Simulation summary

Task: estimate the HSEsol result for YAu$_{2}$Ge$_{2}$ [I4/mmm] (at 9 gigapascals).
Answer: calculated energy gap 0.00 eV

Q: What does SCAN give for SnS$_{2}$ [Fd$\bar{3}$m]?
A: The calculated energy gap is 1.56 eV.
Measurements on SnS2 (P-3m1) find a band gap of 2.31 eV.

Task: estimate the HSE06 hybrid DFT result for Be$_{2}$CdZn$_{2}$S$_{5}$ [R3m].
Answer: calculated energy gap 3.22 eV

Q: What does r2SCANh give for Cu$_{2}$CdGeSe$_{3}$Te [Cm] (uniaxial strain ∥ [010]: -0.5%)?
A: The calculated energy gap is 0.68 eV.

Q: What does SOGGA give for ZnP$_{2}$ [P$\bar{3}$m1] (constrained to the HgP$_{2}$ lattice)?
A: The calculated energy gap is 0.00 eV.
As measured, ZnP2 (P43212) has a band gap of 2.22 eV (roughly, an indirect gap, at 4.2 K, by optical absorption, on a single crystal).

Task: estimate the LDA+U result for BaMo$_{2}$O$_{4}$ [Imma].
Answer: calculated energy gap 1.87 eV

Task: estimate the HSE06 hybrid DFT result for NiSi [Pmmn] (applied [010]–[100] shear of +3%).
Answer: calculated energy gap 0.00 eV
Experiment gives unstrained NiSi (Pnma) a band gap of 0 eV (metallic, no gap).

Q: What does DFT (PBEsol) give for BaPbC$_{4}$N$_{4}$S$_{4}$ [C2]?
A: The calculated energy gap is 2.84 eV.

Q: What does DFT (PBEsol) give for V$_{2}$NiSi$_{2}$ [P4/mbm] (constrained to the Ti$_{2}$NiSi$_{2}$ lattice)?
A: The calculated energy gap is 0.00 eV.

Q: What does r2SCAN meta-GGA give for Mg$_{5}$ZnSe$_{2}$Te$_{4}$ [P3m1]?
A: The calculated energy gap is 2.06 eV.

Q: What does PBEsol+SOC give for TiAu$_{5}$ [Cmmm] (at 20 gigapascals)?
A: The calculated energy gap is 0.00 eV.

Q: What does HSE06 hybrid DFT give for La$_{2}$CdAl$_{7}$ [P4mm]?
A: The calculated energy gap is 0.00 eV.

Q: What does HSE06 hybrid DFT give for ScAlN$_{2}$ [R$\bar{3}$m] (uniaxial strain ∥ [11$\bar{2}$0]: -2.4%)?
A: The calculated energy gap is 1.86 eV.

Task: estimate the HSE06 hybrid DFT result for SrCaMgTeO$_{6}$ [Cm].
Answer: calculated energy gap 4.91 eV

Task: estimate the HSE06 hybrid DFT result for BaMg$_{7}$O$_{8}$ [P$\bar{6}$m2].
Answer: calculated energy gap 3.22 eV

Q: What does HSE06+D3(BJ) give for CdI2-type VTe$_{2}$?
A: The calculated energy gap is 0.00 eV.